DFT results

Within DFT-PBEsol, trigonal CoFe [P3m1] is found to have a net magnetic moment μ of 1.8 μB/atom. Experiment gives CoFe (Pm-3m) a saturation moment per atom of 2.5 μB (0 K).
orthorhombic Co₂Cl₃I₃ [Amm2] was studied in rev-vdW-DF2, where its calculated electronic band gap equals 0.5 eV.
Within DFT-PBEsol, RbZrBr3 [P63/mmc] (+3% shear strain between [1-100] and [11-20]) is found to have a density of electronic states g(E) within roughly 0.2 eV on either side of the Fermi level of 0.472 states/eV per atom, a strain energy per atom of 0.402 meV atom⁻¹ and a shear stress of 0.157 GPa.
Within DFT-PBEsol, tetragonal Pb₂TiSnO₆ [P4mm] (+1% uniaxial strain parallel to [001]) is found to have a unit-cell parameter a of 3.981 Å, a unit-cell parameter c of 8.256 Å, a density of 8.593 g cm⁻³, an average nearest-neighbor distance ⟨d_NN⟩ of 2.076 Å, a distance from oxygen to the closest atom in its first coordination shell of 1.809 Å and a longest O bond length in the first coordination shell of 2.148 Å.
Within DFT-PBE, monoclinic HfTi₂IrSi₄ [Pm] (biaxially strained by +2.4% in the (001) plane) is found to have an average volume per atom of 15 Å³ per atom.
trigonal AuGaSe₂ [P3m1] was studied in DFT (r2SCAN), where its average volume per atom equals 26 Å³ per atom.
Within DFT-PBEsol, orthorhombic SiSn [Pmma] is found to have an average volume per atom of 27 Å³ per atom.
RbAlSiO4 [P63] was studied in DFT-PBE (remark: doubtful: it includes the strain energy of another functional's geometry), where its formation energy per atom equals -2.7 eV atom⁻¹.
Within DFT (LDA), a sheet of ZrCl (+0.8% biaxial strain in its plane) is found to have a strain energy per atom of 1.358 meV atom⁻¹ and a mean normal membrane stress (tension positive) of 1.079 N/m.
InGaP2 [P3m1] (at 6 GPa) was studied in HSE06@PBE, where its calculated smallest valence-to-conduction band gap at the same k-point equals 1.586 eV. Experiment gives InGaP2 (alloy, F-43m) at ambient pressure a band gap of 1.9 eV (295 K).
Within DFT-PBE, orthorhombic SrCoSO [Cmcm] (remark: not the ground state) is found to have a density of electronic states g(E) within roughly 0.2 eV on either side of the Fermi level of 0.514 states/eV per atom and a largest atomic spin magnetic moment of 2.297 μB.
monoclinic InGa₂AlP₄ [Pm] (biaxially strained by +1% in the (010) plane) was studied in GFN1-xTB (tight binding), where its strain energy per atom equals 1.923 meV atom⁻¹ and its mean biaxial stress (tension positive) equals 1.345 GPa.
AuIn2 [Fm-3m] was studied in PW91+SOC, where its density of electronic states g(E) within roughly 0.2 eV on either side of the Fermi level equals 0.343 states/eV per atom.
Within DFT-PBE, orthorhombic GeSc₂Se₂Te₂ [Imm2] (-2.4% uniaxial strain parallel to [001]) is found to have a calculated electronic band gap of 0.4 eV.
Within DFT-PBEsol, cubic tantalum monophosphide [Fm3̄m] is found to have an average volume per atom of 16 Å³ per atom.
trigonal AgCuCl₂ [P3m1] (biaxially strained by +2.4% in the (0001) plane) was studied in DFT-PBE (remark: without LO-TO splitting), where its ω_max(Γ) equals 228 cm^-1.